Calculated properties

## Ca2Cu15Ga2 (R-3m)
r2SCAN results
bare plasma frequency ω_pl: 4.99 eV
v_F,rms: 5.94 ×10⁵ m/s
resistivity–mean free path product (ρλ): 12.4 ×10⁻¹⁶ Ω m²
lowest plasma frequency ω_p: 4.97 eV
ω_p,max: 5.03 eV
product of resistivity and electron mean free path along the most favourable axis: 12.3 ×10⁻¹⁶ Ω m²

## TiZn6 (R-3m)
r2SCAN results
wavelength of the reflectance dip: 540 nm
dip reflectance: 41 %

## Sr(BF4)2 (P-3m1)
r2SCAN+rVV10 results
in-plane (ab) hole effective mass: 10 mₑ
c-axis hole effective mass: 11 mₑ

## NiRh2ZnC (P4/mmm)
r2SCAN results
imaginary part of the dielectric constant due to interband transitions at 0.5 eV: 46
imaginary part of the dielectric constant due to interband transitions at 0.75 eV: 48
imaginary part of the dielectric constant due to interband transitions at 1 eV: 43
imaginary part of the dielectric constant due to interband transitions at 1.25 eV: 46
imaginary part of the dielectric constant due to interband transitions at 1.5 eV: 30
imaginary part of the dielectric constant due to interband transitions at 2 eV: 24

## RhPd5Sn2 (Pbam)
r2SCAN results
tin 5p occupation number per atom: 2.4
Sn 5p-band center vs. E_F (occupied states): -4.13 eV

## TiAuAl (F-43m)
r2SCAN shifted to the HSE06 gap results
589 nm absorption coefficient due to k-conserving transitions: 98 per μm
ideal solar cell efficiency for a 0.5 μm thick absorber with direct absorption only: 26.6 %

## GdRuSi (P4/nmm)
r2SCAN results
volume: 19.6 Å³/atom
expt.: volume = 19.11 Å³/atom (diffraction)

## VMoAs2 (Pmc21)
r2SCAN results
ρλ along the worst axis: 98.3 ×10⁻¹⁶ Ω m²

## In2V3Cl8 (C2/m)
r2SCAN+U+rVV10 shifted to the HSE06 gap results
long-wavelength refractive index: 1.92
high-frequency relative permittivity: 3.69
real part of the complex refractive index at 589 nm: 1.98
long-wavelength birefringence: 0.028
birefringence at 589 nm: 0.029
Abbe number: 20

## LiEuMo2O8 (P2/c)
r2SCAN results
mean net atomic charge of Li from Bader analysis: 0.92 e
mean net atomic charge of Eu from Bader analysis: 2.20 e
mean net atomic charge of Mo from Bader analysis: 2.82 e
mean net atomic charge of O from Bader analysis: -1.09 e

## Y3Mg2Pd3 (P63/mcm)
r2SCAN results
Pd NQR frequency ν_NQR (highest line): 44.6 MHz

## SrCdBiI (R-3m)
r2SCAN+rVV10 shifted to the HSE06 gap results
long-wavelength refractive index: 3.06
high-frequency relative permittivity: 9.37
real part of the complex refractive index at 589 nm: 3.19
long-wavelength birefringence: 0.420
birefringence at 589 nm: 0.120
direct absorption onset at α = 1 μm⁻¹: 0.97 eV

## PdGa2Sn (P21/m)
r2SCAN results
ρλ along the worst axis: 13.5 ×10⁻¹⁶ Ω m²

## BaNiSn (Pnma)
r2SCAN results
DOS at the Fermi level: 0.66 per eV per atom

## PbPt(PO4)2 (C2/m)
r2SCAN results
electron effective mass along b: 0.72 mₑ
electron effective mass m_e* at 3° to [10−1]: 0.87 mₑ
conduction-band effective mass along the [101] axis: 7.3 mₑ

## Cs2PbTa6Cl18 (R-3)
r2SCAN results
electron effective mass m_n* (density of states): 13 mₑ
effective density of states at the conduction band edge at 300 K: 1.2e+21 cm⁻³
CB1–CB2 separation: 0.00 eV
hole eff. mass: 9.5 mₑ
density of states effective mass of holes: 5.4 mₑ
effective density of states in the valence band at 300 K: 3.1e+20 cm⁻³

## Li5NiCl8 (Cmmm)
r2SCAN+U results
Ni–Cl nearest-neighbor distance: 2.27 Å
Li–Cl nearest-neighbor distance: 2.48 Å

## C34H30N4S2 (P-1)
r2SCAN+rVV10 shifted to the HSE06 gap results
theoretical absorption onset energy minus bandgap: 0.50 eV
direct absorption onset at α = 10 μm⁻¹: 2.25 eV
589 nm absorption coefficient due to k-conserving transitions: 0.00 per μm
ideal solar cell efficiency for a 0.5 μm thick absorber with direct absorption only: 7.8 %

## Na4PbCl6 (Cmcm)
r2SCAN shifted to the HSE06 gap results
refractive index n_a at 589 nm: 1.83
refractive index at 589 nm for light polarized along b: 1.79
refractive index along the c axis at 589 nm: 1.77

## Y2NbPt9 (P4/mmm)
r2SCAN results
real relative permittivity (n² − k²) at 633 nm: 19
imaginary part of the dielectric function at 633 nm: 38

## WCo2Ni (I4/mmm)
r2SCAN results
remark: With all its spins parallel, the crystal lies 18 meV per spin above this order in r2SCAN, which is far less than in the model. So its spins don't follow the model, and none of these values can be relied on
mean combined spin moment of each Co atom and the polarization it induces: 0.96 Bohr magnetons

## Fr2SnCl4 (I4/mmm)
r2SCAN+rVV10 results
energy separation between the two highest valence bands: 2.83 eV

## NaCrP2S7 (C2)
HSE06 results
theoretical energy gap: 3.03 eV

## Dy2SnS5 (Pbam), 119Sn Mössbauer effect
r2SCAN results
isomer shift (IS) at the Sn site relative to CaSnO3 or SnO2: 1.22 mm/s
Sn Mössbauer ΔE_Q: -0.28 mm/s
electric field gradient (EFG) V_zz at tin nuclei: 3.19 ×10²¹ V/m²
EFG asymmetry parameter η at the Sn site: 0.64